According to r2SCAN, YbMgAg [Pnma] has a cell volume per atom of 24 Å³ per atom.
According to PBE, Ba₃In₂O₆ [I4/mmm] has an E_f of -2.1 eV/atom.
At the PBEsol+DMFT at 600 K level, Li₂FeO₃ [C2/m] (double counting: following, kelvin: 600) shows a proportion of states on the magnetic ions at that gap's poorer edge of 47 %.
According to HSE06, germania [I4̄m2] has a magnetization M of 0.0 μB per atom.
At the r2SCAN level, rubidium tungstate [C2/m] shows a cell volume per atom of 20 Å³ per atom. Experimentally, Rb2WO4 (C2/m) has a volume of 20.38 Å³/atom (diffraction).
According to HSE06, LuAgCu₄S₄ [P2/m] has a calculated min. direct gap of 1.72 eV and a crystal density of 6.55 g cm⁻³.
At the r2SCAN+rVV10 level, AgScSe₂ [I4₁md] shows a magnetization M of 0.0 μB per atom.
At the r2SCAN level, strontium selenate [Cmcm] shows an E_f of -1.8 eV/atom. Measurements on SrSeO4 (P21/c) find a formation enthalpy of -1143 kJ/mol (298 K).
According to r2SCAN, CaLuTa₂N₄ [Pnnm] has a magnetization M of 0.0 μB per atom.
According to r2SCAN, ScRuSi [Pnma] has a cell volume per atom of 16 Å³ per atom.
At the r2SCAN+rVV10 level, lithium strontium vanadate [I4̄] shows a cell volume per atom of 13 Å³ per atom.
At the HSE06 level, AgCNO [Cmcm] shows a calculated bandgap energy of 3.2 eV. Experiment gives it an optical gap of 4.0 eV (optical).